DFT results

WGe₂ in I4/mmm, biaxial ε∥ = -2%, (001) plane by OFR2 → cell volume per atom 14.5 A^3/atom
CsAlC2S5O in P1 by PBEsol (remark: doubtful) → total (electronic + ionic) dielectric constant 9.8
Ge₂Si₇C in R3m by HSE06 → average DOS within approximately ±0.2 eV of the Fermi level 0.026 states/eV per atom
Al₂B₃As₃Sb₂ in Imm2, under 16 GPa pressure by HISS → cell volume per atom 16.4 A^3/atom
CrMn2Ni in Fm-3m, +2.4% biaxial strain in the (001) plane by optPBE-vdW (remark: doubtful) → average DOS within approximately ±0.2 eV of the Fermi level 1.154 states/eV per atom, Fermi-surface average of vF 2.129 10⁵ m/s, electron spin polarization in an energy window around EF -43.38 %, highest spin moment of any atom 2.712 Bohr magnetons, strain energy 3.247 meV/atom, average in-plane normal stress (+ tensile, − compressive) 2.508 GPa
YGa₄ScN₆ in P3m1, constrained to the YGa₄AlN₆ lattice by HSE06 → calculated bandgap 3.38 eV
In₂Al₂N₃P in Cm by PET-MAD-S 1.6 (machine-learned potential) → lowest optical-branch frequency at the BZ center (negative for an imaginary mode) 92.99 cm-1
Ta₂Co in I4/mcm, biaxial ε∥ = +1%, (110) plane by r²SCAN → cell volume per atom 15.4 A^3/atom; vs measured: unstrained Ta2Co (I4/mcm): volume 15.49 Å³/atom (diffraction)
MnAl₂S₂Se₂ in P1 by PBEsol (remark: without LO-TO splitting) → maximum zone-center phonon frequency (no LO-TO splitting) 419 cm-1
WPt₅ in P6̄2m, under 3 GPa pressure by r²SCAN → ΔV/V0 -0.994 %
Sr₂HgI₄ in R3̄m by vdW-DF2 (remark: without LO-TO splitting) → maximum zone-center phonon frequency (no LO-TO splitting) 145 cm-1
LaAu3B in Pm-3m by BLYP → ΔEf -0.32 eV per atom
ScSbO₄ in Cmmm, -1.6% uniaxial strain parallel to [010] by HSE06 → calculated minimum direct band gap 3.356 eV
Ta₂PtAl₃ in R3̄m by PET-MAD-S 1.6 (machine-learned potential) → cell volume per atom 15.4 A^3/atom
Ag₄Cd₂InGa in Cmmm by LDA (remark: doubtful: it includes the strain energy of another functional's geometry) → ΔEf 0.00 eV per atom
TaMoRu₃Ag₃ in P6̄m2, constrained to the TaMoRu₃Pt₃ lattice by r2SCAN+D3(BJ) → average DOS within approximately ±0.2 eV of the Fermi level 0.756 states/eV per atom
BSe in Fmm2 by r2SCANh → calculated bandgap 2.83 eV
L12 VPd₃ by r²SCAN → electron spin polarization in an energy window around EF 59.69 %, max. Γ phonon freq. (computed cell) 246.7 cm-1, highest spin moment of any atom 1.676 Bohr magnetons
Zr₄TeSe₃ in I4mm by rVV10 → cell volume per atom 23.0 A^3/atom
GaAl3P3Sb in R3m by LDA → cell volume per atom 21.9 A^3/atom
CaPdAl6 in P4/mmm by HSE06 → lowest optical-branch frequency at the BZ center (negative for an imaginary mode) 107.8 cm-1
PtNiCuAl₃ in P4mm by SCAN → calculated bandgap 0.00 eV
K₂Li₂ZrSe₄ in C2/m by PET-OMat-S (machine-learned potential) → ΔEf -1.33 eV per atom
TaWSi2 in Pm, on the lattice of TaWAl2 by LDA → average DOS within approximately ±0.2 eV of the Fermi level 0.601 states/eV per atom, Fermi-surface average of vF 3.630 10⁵ m/s